## Ga₂O₃ (gallium oxide), film, in (100) orientation,, thickness of about 12 Å, with substitution of the outermost Ga by Al
HSE06@PBE results
theoretical band gap: 4.33 eV

## Ga2TeSe (R3m), sheet, 3 layers
HSE06@PBE results
theoretical band gap: 1.13 eV
experiment: GaTe0.5Se0.5 (alloy, monoclinic, C2/m): band gap = 1.8 eV (nanostructure, photoluminescence)